Formula & Symmetry & System & Theory & Remark & Result & experimental value \\
\hline
cristobalite-type boron orthophosphate & - & - & GW (G₀W₀@PBE) & - & computed direct band gap 10.70 eV & - \\
cubic perovskite calcium metastannate & Pm-3m & at 1.5 GPa & HSEsol & - & computed direct band gap 4.523 eV & - \\
tetragonal bismuth(III) oxychloride & P4/nmm & at 4 GPa & GW (G₀W₀@PBE) & - & computed direct band gap 3.710 eV & BiOCl (P4/nmm) at ambient pressure: smallest direct gap = 3.5 eV (298 K, optical absorption) \\
ordered Hf0.5Zr0.5O2 & P-4m2 & - & PW91 & - & computed direct band gap 4.338 eV & - \\
Bi2SbTe3 & P3m1 & - & RPBE+D3 & doubtful: the gap is so narrow that the bands may be crossed or inverted & computed direct band gap 0.123 eV & - \\
BaSrTiSnO6 & I-4 & - & r²SCAN & - & computed direct band gap 3.530 eV & - \\
Ca3AsSb & Pmm2 & - & PBE & - & computed direct band gap 0.802 eV & - \\
ordered Sc0.5In0.5N & P4/mmm & -2% uniaxial strain along [110] & HSEsol & - & computed direct band gap 2.117 eV & - \\
sodium silver fluoride (Na5AgF6) & P2/m & +2.4% uniaxial strain along [100] & PBE0 & - & computed direct band gap 5.340 eV & - \\
zinc monoxide & P4/mmm & -3% biaxial strain in the (001) plane, other dimensions held & r²SCAN & doubtful: the gap is so narrow that the bands may be crossed or inverted & computed direct band gap 2.684 eV & unstrained ZnO (P63mc): band gap = 3.37 eV (300 K) \\
magnesium iridium oxide (MgIr2O4) & Fd-3m & +3% biaxial strain in the (001) plane, other dimensions held & HSE06@PBE & - & computed direct band gap 2.503 eV & - \\
rubidium potassium tin oxide (RbKSn2O3) & R-3m & -0.5% biaxial strain in the (0001) plane & HSE06@PBE & - & computed direct band gap 1.599 eV & - \\
Cr2O3 & R-3c & - & HSE06 & - & computed direct band gap 4.517 eV; maximum spin magnetic moment on a single atom 2.370 μ_B & ordered moment = 2.76 μB (corundum, for Cr, extrapolated to 0 K); Cr2O3 (corundum, R-3c): smallest direct gap = 3.2 eV (film, 300 K, UV-Vis-IR absorption) \\
21R-carborundum & - & -2% biaxial strain in the (0001) plane & PBEsol & - & computed direct band gap 2.815 eV & unstrained SiC (3C, F-43m): smallest direct gap = 6.0 eV (298 K) \\
ordered In0.5Ga0.5N & P-4m2 & - & GW (G₀W₀@PBE) & - & computed direct band gap 0.707 eV & In0.5Ga0.5N (alloy, wurtzite, P63mc): band gap = 1.75 eV (film, 295 K, optical absorption) \\
HfZr3O8 & Amm2 & -3% biaxial strain in the (001) plane, other dimensions held & r²SCAN & - & computed direct band gap 4.965 eV & - \\
HfZrS2Se2 & Pm & +1.6% uniaxial strain along [010] & GW (G₀W₀@PBE) & - & computed direct band gap 1.270 eV & - \\
anti-K2NiF4-type Ca4P2O & - & - & HSE06@PBE & - & computed direct band gap 2.480 eV & - \\
B1 potassium bromide & - & at 1 GPa & rSCAN & - & computed direct band gap 5.029 eV & KBr (Fm-3m) at ambient pressure: band gap = 7.4 eV \\
SnSSe & P2/m & +2% uniaxial strain along [001] & B3LYP & - & computed direct band gap 2.037 eV & - \\
MoSTe & - & 2D sheet, +2% biaxial strain in its plane & PBEsol & - & computed direct band gap 1.333 eV & - \\
SrPbTiSnO6 & F-43m & - & r²SCAN & - & computed direct band gap 3.342 eV & - \\
HgZnSTe & P3m1 & - & PBE0 & - & computed direct band gap 1.229 eV & - \\
In2TeSe & P3m1 & - & GW (G₀W₀@PBE) & - & computed direct band gap 0.525 eV & - \\